Calculated properties

Q: What does HSE06 hybrid DFT give for rhombohedral Lu6MoO12?
A: The C33 is 286.4 GPa, the C44 is 82.02 GPa, the ν_H is 0.308, the polycrystalline longitudinal sound velocity is 5.283 km/s, the polycrystalline transverse sound velocity is 2.781 km/s and the Debye temperature from elastic constants is 395.6 K.

Q: What does GGA-PBEsol give for V4AuAlB2 (P-6m2)?
A: The C33 is 314.2 GPa, the C44 is 104.5 GPa, the ν_H is 0.269, the polycrystalline longitudinal sound velocity is 6.391 km/s, the polycrystalline transverse sound velocity is 3.591 km/s and the Debye temperature from elastic constants is 513.6 K.

Q: What does r2SCAN meta-GGA give for Cd2SeO (P-4m2)?
A: The C33 is 68.06 GPa, the C44 is 14.29 GPa, the ν_H is 0.398, the polycrystalline longitudinal sound velocity is 3.862 km/s, the polycrystalline transverse sound velocity is 1.593 km/s and the Debye temperature from elastic constants is 193.7 K.

Task: estimate the vdW-DF-C09 result for ordered Ba0.5Ca0.5Te (P4/mmm) (in the BaSrTe2 lattice).
Answer: C33 80.94 GPa, C44 17.02 GPa, ν_H 0.232, polycrystalline longitudinal sound velocity 3.706 km/s, polycrystalline transverse sound velocity 2.189 km/s and Debye temperature from elastic constants 212.6 K

Q: What does GGA-PBEsol give for SrPtGa6 (P4/mmm)?
A: The C33 is 127.8 GPa, the C44 is 34.59 GPa, the ν_H is 0.313, the polycrystalline longitudinal sound velocity is 3.997 km/s, the polycrystalline transverse sound velocity is 2.087 km/s and the Debye temperature from elastic constants is 259.8 K.

Task: estimate the GGA-PBEsol result for NbNi2Al (P4/mmm).
Answer: C33 271.6 GPa, C44 133.2 GPa, ν_H 0.305, polycrystalline longitudinal sound velocity 6.327 km/s, polycrystalline transverse sound velocity 3.350 km/s and Debye temperature from elastic constants 477.3 K
In the lab, NbNi2Al (Fm-3m) shows a Debye temperature of 300 K (calorimetric, low-temperature specific heat).

Q: What does GGA-PBEsol give for Ta2TiGe3C6 (P3m1)?
A: The C33 is 336.9 GPa, the C44 is 47.14 GPa, the ν_H is 0.313, the polycrystalline longitudinal sound velocity is 6.185 km/s, the polycrystalline transverse sound velocity is 3.224 km/s and the Debye temperature from elastic constants is 459.1 K.

Task: estimate the r2SCAN meta-GGA result for Ta5C4N (R-3m).
Answer: C33 554.8 GPa, C44 227.8 GPa, ν_H 0.243, polycrystalline longitudinal sound velocity 6.477 km/s, polycrystalline transverse sound velocity 3.773 km/s and Debye temperature from elastic constants 559.8 K

Q: What does r2SCAN meta-GGA give for HfW2 (P6_3/mmc)?
A: The C33 is 365.8 GPa, the C44 is 80.76 GPa, the ν_H is 0.316, the polycrystalline longitudinal sound velocity is 4.652 km/s, the polycrystalline transverse sound velocity is 2.412 km/s and the Debye temperature from elastic constants is 305.4 K.

Task: estimate the rVV10 result for HfPt2S3Se3 (P3m1).
Answer: C33 39.22 GPa, C44 19.66 GPa and ν_H 0.233

Q: What does HSE06 hybrid DFT give for HfNbGaC (P-6m2)?
A: The C33 is 276.2 GPa, the C44 is 130.7 GPa, the ν_H is 0.231, the polycrystalline longitudinal sound velocity is 5.788 km/s, the polycrystalline transverse sound velocity is 3.422 km/s and the Debye temperature from elastic constants is 456.0 K.

Task: estimate the HSE12 result for La2RhPdB2N2 (P-4m2).
Answer: C33 307.7 GPa, C44 73.81 GPa, ν_H 0.292, polycrystalline longitudinal sound velocity 5.859 km/s, polycrystalline transverse sound velocity 3.176 km/s and Debye temperature from elastic constants 437.5 K

Q: What does HSE06 hybrid DFT give for Ta2Mo3 (I4/mmm)?
A: The C33 is 443.7 GPa, the C44 is 66.34 GPa, the ν_H is 0.338, the polycrystalline longitudinal sound velocity is 5.338 km/s, the polycrystalline transverse sound velocity is 2.644 km/s and the Debye temperature from elastic constants is 348.4 K.

Task: estimate the GGA-PBEsol result for Sc4Sb2GeP (P-3m1).
Answer: C33 131.8 GPa, C44 70.59 GPa, ν_H 0.301, polycrystalline longitudinal sound velocity 5.085 km/s, polycrystalline transverse sound velocity 2.713 km/s and Debye temperature from elastic constants 323.7 K

Q: What does GGA-PBEsol give for KCuH3 (P6_3/mmc)?
A: The C33 is 167.5 GPa, the C44 is 10.77 GPa, the ν_H is 0.239, the polycrystalline longitudinal sound velocity is 4.449 km/s, the polycrystalline transverse sound velocity is 2.606 km/s and the Debye temperature from elastic constants is 369.9 K.

Task: estimate the r2SCAN meta-GGA result for Nb2TiSiC4 (P3m1).
Answer: C33 227.1 GPa, C44 58.45 GPa, ν_H 0.358, polycrystalline longitudinal sound velocity 7.423 km/s, polycrystalline transverse sound velocity 3.492 km/s and Debye temperature from elastic constants 498.6 K

Task: estimate the HSE06 hybrid DFT result for Al7PSb6 (I-4m2).
Answer: C33 91.17 GPa, C44 43.23 GPa, ν_H 0.258, empirically predicted hardness H_V 5.212 GPa, polycrystalline longitudinal sound velocity 5.120 km/s and polycrystalline transverse sound velocity 2.924 km/s

Q: What does r2SCAN meta-GGA give for KYO2 (P6_3/mmc) (P = 10 GPa)?
A: The C33 is 203.0 GPa, the C44 is 53.11 GPa, the ν_H is 0.283, the polycrystalline longitudinal sound velocity is 6.971 km/s, the polycrystalline transverse sound velocity is 3.832 km/s and the Debye temperature from elastic constants is 520.2 K.

Task: estimate the r2SCAN meta-GGA result for Zr3O (P6322).
Answer: C33 245.4 GPa, C44 79.02 GPa, ν_H 0.309, polycrystalline longitudinal sound velocity 5.772 km/s, polycrystalline transverse sound velocity 3.036 km/s and Debye temperature from elastic constants 386.0 K

Q: What does GGA-PBEsol give for AgGa4AlSe8 (P-42m) (on the lattice of AgIn4AlSe8)?
A: The C33 is 27.73 GPa, the C44 is 19.77 GPa, the ν_H is 0.157, the polycrystalline longitudinal sound velocity is 3.088 km/s, the polycrystalline transverse sound velocity is 1.970 km/s and the Debye temperature from elastic constants is 214.0 K.

Task: estimate the rev-vdW-DF2 result for IrSeF (P3m1) (on the lattice of IrSF).
Answer: C33 91.78 GPa, C44 35.57 GPa and ν_H 0.339

Task: estimate the GGA-PBEsol result for ZrAgAl (P-62m).
Answer: C33 171.5 GPa, C44 76.91 GPa, ν_H 0.304, polycrystalline longitudinal sound velocity 5.389 km/s, polycrystalline transverse sound velocity 2.860 km/s and Debye temperature from elastic constants 361.0 K

Q: What does GGA-PBEsol give for W2CoNiAl4 (P4mm)?
A: The C33 is 250.7 GPa, the C44 is 109.7 GPa, the ν_H is 0.310, the polycrystalline longitudinal sound velocity is 5.770 km/s, the polycrystalline transverse sound velocity is 3.025 km/s and the Debye temperature from elastic constants is 424.9 K.

Task: estimate the HSE06 hybrid DFT result for MoRh6Ga (P4/mmm).
Answer: C33 442.7 GPa, C44 198.5 GPa, ν_H 0.271, polycrystalline longitudinal sound velocity 6.332 km/s, polycrystalline transverse sound velocity 3.551 km/s and Debye temperature from elastic constants 491.9 K

Q: What does r2SCAN meta-GGA give for ordered AlP0.5Sb0.5 (P3m1) (in the Ga2PSb lattice)?
A: The C33 is 154.5 GPa, the C44 is 30.87 GPa, the ν_H is 0.272, the polycrystalline longitudinal sound velocity is 5.941 km/s, the polycrystalline transverse sound velocity is 3.326 km/s and the Debye temperature from elastic constants is 379.9 K.

Task: estimate the GGA-PBEsol result for SrRuO3 (P6_3mc).
Answer: C33 299.0 GPa, C44 2.46 GPa and ν_H 0.363
Experimentally, SrRuO3 (Pnma) has a Poisson's ratio of 0.343 (polycrystal, 97% dense, ultrasonic pulse-echo).

Q: What does HSE06 hybrid DFT give for Mg3Lu4Al (P4/mmm)?
A: The C33 is 70.70 GPa, the C44 is 62.23 GPa, the ν_H is 0.215, the polycrystalline longitudinal sound velocity is 3.855 km/s, the polycrystalline transverse sound velocity is 2.323 km/s and the Debye temperature from elastic constants is 261.4 K.

Q: What does GGA-PBEsol give for Ti2Co2Ag (P4/mbm)?
A: The C33 is 305.1 GPa, the C44 is 63.89 GPa, the ν_H is 0.314, the polycrystalline longitudinal sound velocity is 5.842 km/s, the polycrystalline transverse sound velocity is 3.040 km/s and the Debye temperature from elastic constants is 425.5 K.

Task: estimate the GGA-PBEsol result for Zr2Au2C (R-3m).
Answer: C33 249.1 GPa, C44 73.87 GPa, ν_H 0.331, polycrystalline longitudinal sound velocity 4.387 km/s, polycrystalline transverse sound velocity 2.203 km/s and Debye temperature from elastic constants 286.7 K

Task: estimate the GGA-PBEsol result for SrPdF6 (R-3).
Answer: C33 39.59 GPa, C44 21.04 GPa, ν_H 0.249, polycrystalline longitudinal sound velocity 2.603 km/s, polycrystalline transverse sound velocity 1.506 km/s and Debye temperature from elastic constants 200.2 K

Q: What does r2SCAN meta-GGA give for Zn2Cd3S3Te2 (R3m)?
A: The C33 is 99.33 GPa, the C44 is 16.25 GPa, the ν_H is 0.340, the polycrystalline longitudinal sound velocity is 3.954 km/s, the polycrystalline transverse sound velocity is 1.947 km/s and the Debye temperature from elastic constants is 217.9 K.

Q: What does HSE06 hybrid DFT give for TaCr3Al2C2 (P3m1)?
A: The C33 is 356.1 GPa, the C44 is 170.2 GPa, the ν_H is 0.212, the polycrystalline longitudinal sound velocity is 7.423 km/s, the polycrystalline transverse sound velocity is 4.489 km/s and the Debye temperature from elastic constants is 652.5 K.